Calculated properties

We ran r2SCAN on I₈K₆Sr (Fm3̄m) and found that its r2SCAN-calculated ε_inf is 2.69.

We ran r2SCAN on C₆Nb₅Y (C2/m) and found that its bulk modulus is 275 GPa.

When Rb2SnTe4 (P21/m) is calculated with r2SCAN+rVV10, the density is 4.59 g cm⁻³, the decomposition energy ΔE_d (compound minus competing phases) is 69 meV atom⁻¹ and the E_coh per atom is 2.84 eV/atom.

We ran r2SCAN+U+rVV10 on F₆Na₂OW (Cm) and found that its atomic volume is 13.6 Å³ per atom.

When P₆Pt₄Sr (C2/c) is calculated with HSE06, the calculated E_g is 0.79 eV.

We ran phonons at Γ and the response to a field (r2SCAN) on BaKO₆WY (F4̄3m) (temperature: 900, bands: hse06, carriers: electrons, doping: 19) and found that its static permittivity entered in the AMSET transport calculation is 34.8 and its effective phonon energy for polar optical scattering is 68 meV.

We ran r2SCAN on CaScHg2 (Fm-3m) and found that its net magnetic moment μ is 0.00 μB per atom.

When Ag₂As₆Si₃Sn₂ (I4̄2m) is calculated with r2SCAN, the atomic volume is 23.2 Å³ per atom.

As measured, Cu3Sn (Cmcm) has a volume of 14.29 Å³/atom (293 K, diffraction). We ran r2SCAN on γ-Cu3Sn (Fm-3m) and found that its atomic volume is 14.1 Å³ per atom.

When Se₈Sr₃ (P2₁/c) is calculated with r2SCAN+rVV10, the atomic volume is 26.9 Å³ per atom.

When Ca₄GeMn (P4/nmm) is calculated with r2SCAN, from the optical spectrum, the plasma frequency ω_p of the free electrons is 1.71 eV.

We ran HSE06 on BaO₈SnW₂ (P2₁) and found that its calculated smallest valence-to-conduction band separation at the same k-point is 4.24 eV and its bandgap calculated with spin–orbit coupling (SOC) is 3.99 eV.